First-principles data

| compound | symmetry | system | functional | remark | result | measured |
|---|---|---|---|---|---|---|
| SnPtSSe3 | #6 | 2D sheet, 4-layer slab | r2SCAN+rVV10 | - | harmonic mean of the directional hole effective masses 0.640 m_e | - |
| silicon(IV) oxide | #198 | neutral oxygen vacancy (site 1 of 2), periodic cell with 24 atoms | HSE | - | calculated largest E_g near the Fermi energy 7.130 eV; calculated HOMO-LUMO energy gap ΔE_HL 7.130 eV | undoped SiO2 (phase not stated): band gap = 9.0 eV (300 K) |
| ordered Ge0.9Si0.1 | #8 | antimony substituting for germanium (site 3 of 9), site fraction 1/27 | PBE+rVV10L | - | calculated HOMO-LUMO energy gap ΔE_HL 0.000 eV | - |
| fluorite-type nickel disilicide | - | (111) surface plane, 9.3 Å thick film | DFT-LDA | - | electronic density of states near the Fermi level (within about 0.2 eV) 0.330 states/eV per atom | - |
| Ga3PAsSb | P3m1 | - | r²SCAN | doubtful: it includes the strain energy of another functional's geometry | E_f -0.34 eV atom⁻¹ | - |
| WMoSe3Te | Pmc21 | - | PET-MAD-S 1.6+D3(BJ) (machine-learned potential) | - | mean atomic volume 21.9 Å³/atom | - |
| CdMg4SeTe4 | #166 | antimony substituting for magnesium (next to 6 Te), 6.25% Sb doping | DFT-LDA | - | electronic density of states near the Fermi level (within about 0.4 eV) 0.099 states/eV per atom | - |
| ullmannite (nickel antimonide sulfide) | - | - | GGA-PBE | - | mean atomic volume 17.6 Å³/atom | volume = 17.41 Å³/atom (diffraction) |
| ThPt2Si2 | #129 | (100) surface plane, 8.5 Å thick film | GGA-PBEsol | - | calculated electronic band gap 0.00 eV | - |
| HfSiC2 | #186 | (11-20) surface plane, 6.7 Å thick film | GGA-PBEsol | - | IP 3.88 eV | - |
| RbKSn2O3 | #166 | - | DFT-LDA | - | Θ_D (elastic) 263.4 K | - |
| RbNaHI | P4mm | (110) surface, 6.1 Å film | HSE06@PBE | - | electron affinity (EA) 1.17 eV | - |
| Ta2F | #69 | neutral fluorine self-interstitial, 36-atom simulation cell, Ta-rich chemical potentials | GGA-PBEsol | - | energy of formation -0.86 eV | - |
| YMn2GeC | #63 | (100) surface plane, 3.7 Å thick film | GGA-PBEsol | - | net spin moment 0.70 μB/atom | - |
| elemental selenium | #152 | substitutional antimony impurity, -1% biaxial strain in the (0001) plane, 1/27 doping | GGA-PBEsol | - | length of lattice vector a 4.017 Å; unit-cell parameter c 5.217 Å; average nearest-neighbor distance at the 2-coordinate dopant site 2.670 Å; volume change per atom 0.856 % | - |
| In3PAsSb | #44 | neutral phosphorus vacancy, periodic cell with 30 atoms | r²SCAN | - | average nearest-neighbor outward relaxation at the defect site -0.278 Å; maximum host-atom displacement 0.534 Å | - |
| CsAuICl2 | #69 | - | r²SCAN | doubtful: it includes the strain energy of another functional's geometry | E_f -1.16 eV atom⁻¹ | - |
| zinc monosulfide | - | thin film exposing the (10-10) face, thickness ~13 Å, Te replacing the outermost S atoms | HSE06@PBE | - | calculated electronic band gap 1.54 eV | - |
| zinc monoxide | - | thin film exposing the (110) face, thickness ~9 Å, Mg replacing the outermost Zn atoms | HSEsol | - | IP 5.44 eV | - |
| TaNb3AsP3 | #25 | - | GGA-PBE | - | polycrystalline shear modulus in the Voigt-Reuss-Hill approximation 106.6 GPa; aggregate Young's modulus Y (VRH) 268.3 GPa; ν_VRH 0.258 | - |
| Mg2CoO4 | #227 | - | mBJ | - | largest local magnetic moment (spin contribution) 3.215 μ_B | - |
| Ge5SiP6 | #8 | 2D sheet, layer number N = 1 | MACE-MPA-0+D3(BJ) (machine-learned potential) | - | energy of cleavage 0.57 J/m² | - |
| Nb2CN | P3m1 | - | GGA-PBEsol | - | mean atomic volume 13.3 Å³/atom | - |
| MgZn3Si4O12 | #5 | - | GGA-PBEsol | - | volumetric mass density 3.946 g/cc; mean nearest-neighbour distance 1.701 Å; length of lattice vector a 9.731 Å; unit-cell parameter b 9.163 Å; unit-cell parameter c 5.308 Å; ∠(a, c) of the conventional cell 111.1 deg | - |
| Mo2CSi | #31 | (100) surface plane, 4.5 Å thick film | GGA-PBEsol | - | surface energy per unit area 2.91 J/m² | - |
| ordered Si0.5Ge0.25Sn0.25 | #160 | (11-20) surface plane, 8.2 Å layer with hydrogen surface passivation | revPBE | - | electron affinity (EA) 3.38 eV | - |
| ordered Cs0.5K0.5Cl | #123 | - | PET-MAD-S 1.6 (machine-learned potential) | - | B_0 18 GPa | - |
| hcp copper | - | (10-11) surface plane, 3.9 Å thick film | GGA-PBEsol | - | surface energy per unit area 2.11 J/m² | Cu (Fm-3m): mean surface energy = 1.65 J/m² (solid-vapor) |
| NaLiVBiO6 | #146 | - | revPBE | - | E_f -1.59 eV atom⁻¹ | - |
| boron nitride | #42 | 2D sheet, 2-layer slab | PBE0@PBE | - | calculated minimum direct band gap 6.490 eV | BN (hexagonal (h-BN), P63/mmc): smallest direct gap = 6.4 eV (film, 300 K, photocurrent spectroscopy) |
| In3AlP2As2 | #160 | - | HSE | - | calculated largest E_g near the Fermi energy 1.038 eV; calculated HOMO-LUMO energy gap ΔE_HL 1.038 eV | - |
| ordered Zr0.5Ti0.5N | #166 | (10-10) surface plane, 3.6 Å thick film | DFT-LDA | - | calculated electronic band gap 0.00 eV | - |